DFT results

In1 Na1 Te2 [#72] by HSE06 -> magnetization M 0.00 μB per atom
ZrMnIr [Imma] by r²SCAN -> magnetization M 0.00 μB per atom
Bi1 O9 Sb3 [#11] by HSE06 -> magnetization M 0.00 μB per atom
SrGa2As2O7 [Pnma] by r²SCAN -> magnetization M 0.00 μB per atom
ordered CuCd<sub>0.5</sub>Zn<sub>1.5</sub>GaS<sub>4</sub> [#1] by r²SCAN -> magnetization M 0.00 μB per atom
B2 C4 O1 Th4 [#12] by r²SCAN -> magnetization M 0.00 μB per atom
La5CoIn2 [Pbam] by r²SCAN -> magnetization M 0.00 μB per atom
Ca2 Si6 Sr1 [#12] by r²SCAN -> magnetization M 0.00 μB per atom
Hf1 Mn2 [#194] by r²SCAN -> magnetization M 0.00 μB per atom
In1 Na6 Sn2 [#63] by r²SCAN -> magnetization M 0.00 μB per atom
Cs1 O8 P3 [#147] by r²SCAN -> magnetization M 0.00 μB per atom
Fe4 Mn1 Si3 [#38] by r²SCAN (remark: the magnetic order is undecided) -> magnetization M 1.31 μB per atom; vs lab value: Fe4 Mn1 Si3 (alloy, P63/mcm): saturation moment per atom 0.9523 μB (20 K, vibrating-sample magnetometry)
Ag1 I4 K5 [#139] by r2SCAN+rVV10 -> magnetization M 0.00 μB per atom
LaTa3O9 [Pnma] by r2SCANh -> magnetization M 0.00 μB per atom
ZrAs [Fm-3m] by r²SCAN -> magnetization M 0.00 μB per atom
Cs2SnP2 [Ibam] by HSEsol -> magnetization M 0.00 μB per atom